First-principles data

Formula & Symmetry & Case & observed & Functional & Remark & Result \\
\hline
ordered Ta$_{0.5}$Nb$_{0.5}$WP$_2$ & P$\bar{6}$m2 & - & - & PBEsol & - & electron-phonon resistivity at 300 K 14.9 uOhm cm \\
InPdTi$_6$ & Pm$\bar{3}$ & - & - & r²SCAN & - & cell parameter a 5.137 angstrom; calculated density 6.228 g/cc; avg. NN distance r$_{NN}$ 2.580 angstrom \\
Mo$_4$Se$_3$ & R$\bar{3}$m & - & - & EV93 & - & electronic density of states near the Fermi level (within about 0.2 eV) 0.547 states/eV per atom \\
2H-SiC & P63mc & +1.5% shear strain between [1-100] and [0001] & unstrained SiC (cubic, F-43m): smallest direct gap 6.0 eV (300 K) & GFN1-xTB (tight binding) & - & calculated E$_g$^dir 4.211 eV \\
CuAu-ordered AlCuS$_2$ & - & at p = 9 GPa & - & PBEsol & - & lowest zone-centre optic mode frequency (negative when imaginary) 78.03 cm-1; average lattice thermal conductivity at 300 K 8.432 W m-1 K-1; κ$_L$ perpendicular to c at 300 K 9.216 W m-1 K-1; directionally averaged lattice thermal conductivity at 300 K without isotope scattering 8.516 W m-1 K-1 \\
CMg$_2$Rh$_6$ & Fm$\bar{3}$m & - & - & SCAN & - & electronic density of states near the Fermi level (within about 0.2 eV) 0.632 states/eV per atom \\
S$_2$Sb$_2$Se & R$\bar{3}$m & (0001) plane strained biaxially by -2.25% & S2Sb2Se (alloy, Pnma): band gap 1.42 eV (film, optical transmission) & rVV10 & - & calculated band-gap energy 0.38 eV \\
Al$_3$Ge$_2$PdZr$_3$ & P$\bar{6}$2m & - & - & PET-OMat-S (machine-learned potential) & - & lowest zone-centre optic mode frequency (negative when imaginary) 78.31 cm-1 \\
Pt$_2$RhZn & I$\bar{4}$m2 & - & - & PBEsol & - & electron-phonon resistivity at 300 K 52.5 uOhm cm \\
C$_4$Si$_3$Ti & Pmm2 & - & - & SevenNet-l3i5 (machine-learned potential) & - & bulk modulus B$_0$ 182 GPa \\
BeCu$_2$GeSe$_3$Te & P1 & - & - & GW (G0W0@r2SCAN) & - & calculated band-gap energy 0.84 eV \\
GePtSrZn$_2$ & I4mm & - & - & r2SCAN+SOC & - & formation energy -0.61 eV per atom \\
CN$_2$TiW$_2$ & Cm & - & - & HSEsol & - & electronic density of states near the Fermi level (within about 0.2 eV) 0.046 states/eV per atom \\
beta-Si3N4 & P63/m & -0.75% uniaxial strain along [11-20] & unstrained Si3N4 (P63/m): electronic permittivity 4; unstrained Si3N4 (β, P63/m): refractive index 2.05 (at 589 nm, in the basal plane) & r2SCAN+D3(BJ) & - & average high-frequency dielectric constant 4.002; directionally averaged long-wavelength refractive index 2.000 \\
PtNiO4 & P2/m & - & - & HSE06+D3(BJ) & - & V/N 10.6 Å³ per atom \\
AlAuIn$_4$Te$_8$ & P$\bar{4}$2m & - & - & mBEEF & - & calculated E$_g$^dir 0.639 eV \\
Ag2CuAl & Pmmm & - & - & PET-OMAD-S (machine-learned potential) & - & lowest zone-centre optic mode frequency (negative when imaginary) 97.44 cm-1 \\
AgAuCaSi$_2$ & F222 & - & - & vdW-DF2 & - & electronic density of states near the Fermi level (within about 0.4 eV) 0.319 states/eV per atom \\
ordered Sc$_{0.25}$Al$_{0.75}$N & Amm2 & uniaxially strained by -2.4% along [010] & - & WC & - & calculated band-gap energy 2.76 eV \\
NiCu2 & P-3m1 & - & - & PBEsol & - & product of resistivity and electron mean free path in the ab plane 6.304 10⁻¹⁶ Ω m²; c-axis resistivity–mean free path product 9.626 10⁻¹⁶ Ω m² \\
Ba$_3$CaFeO$_9$Ru & P3m1 & - & - & PBEsol & doubtful: two programs disagree under PBEsol & calculated band-gap energy 0.11 eV \\
Ta3NbTi2C6 & P3m1 & - & - & PET-OMAD-S (machine-learned potential) & - & Hill-averaged shear modulus G$_H$ 158.9 GPa; Hill Young's modulus E$_H$ 399.1 GPa; elastic tensor component C$_{11}$ 474.6 GPa; elastic tensor component C$_{12}$ 152.0 GPa; elastic tensor component C$_{13}$ 189.2 GPa; elastic tensor component C$_{33}$ 436.3 GPa \\
AlIrRhSc & I$\bar{4}$m2 & - & - & PBEsol+DMFT & - & largest persistent d-electron local moment in the paramagnet 0.050 μB; maximum equal-time d-shell moment 1.175 μB; quasiparticle mass renormalisation 1.034 \\
ordered GaP$_{0.4}$As$_{0.4}$Sb$_{0.2}$ & R3m & - & - & HSE06 & - & m$_e$* 0.09 mₑ \\
Pt3Zn & P-6m2 & - & - & HSEsol & - & electronic density of states near the Fermi level (within about 0.2 eV) 0.622 states/eV per atom; ⟨v$_F$⟩ 6.119 10⁵ m/s \\
BeTe & P42/mnm & - & BeTe (F-43m): smallest direct gap 4.1 eV (298 K) & HSE06 & - & calculated E$_g$^dir 2.958 eV \\
SrNaN & I4mm & - & - & RPA@r2SCAN & - & formation energy 0.21 eV per atom \\
Al$_3$P$_2$Sb & I$\bar{4}$m2 & (001) plane strained biaxially by -2% & - & r²SCAN & - & cell parameter a 3.954 angstrom; lattice parameter c 17.43 angstrom; calculated density 3.225 g/cc; avg. NN distance r$_{NN}$ 2.422 angstrom; shortest Sb–neighbor distance in the first coordination shell 2.593 angstrom; maximum distance from Sb to its first-shell neighbors 2.593 angstrom \\
HgLi$_2$Se$_4$Si & I$\bar{4}$2m & - & - & PBEsol & - & m$_e$* 0.16 mₑ \\
Cd2GeS4 & I-42m & - & - & MACE-MPA-0 (machine-learned potential) & - & bulk modulus B$_0$ 30 GPa \\
SnSe2 & Pa-3 & - & - & r2SCAN+rVV10 & doubtful & electronic density of states near the Fermi level (within about 0.4 eV) 0.430 states/eV per atom \\
AlN & P42/mnm & at 6 GPa & AlN (P63mc) at ambient pressure: volume 10.43 Å³/atom (diffraction) & PET-OMat-S+D3(BJ) (machine-learned potential) & - & V/N 10.5 Å³ per atom \\